Within Stillinger-Weber (force field), HgTe [F-43m] is found to have a volume of 33.7 Å³/atom. In the lab, it shows a volume of 33.85 Å³/atom (diffraction).

ScAuOSe [Cmme] was studied in r2SCAN+SOC, where its theoretical band gap equals 0.19 eV.

Zr₅SiN₈ [R3̄m, No. 166] was studied in HSE, where its highest zone-centre vibration of the computed cell equals 836.3 cm⁻¹.

Ba₅Ca₃Cd₂ [P1, No. 1] was studied in HSE, where its bulk modulus equals 12 GPa.

SnSiO4 [Cmmm] (+1.5% shear strain between [001] and [010]) was studied in rigid-ion Morse (force field), where its energy relative to the unstrained cell equals 0.261 meV/atom and its shear stress equals 0.599 GPa.

Hg₂GeSiBi₄ [I4̄, No. 82] was studied in mBEEF, where its density of states within about 0.2 eV of the Fermi level equals 0.146 states/eV per atom.

Within HSE, InGa4Sb5 [R3m] (+2.4% biaxial strain in the (0001) plane) is found to have a theoretical band gap of 0.21 eV.

Within HSE, BaAl₅ [P6/mmm, No. 191] is found to have a density of states within about 0.2 eV of the Fermi level of 0.432 states/eV per atom.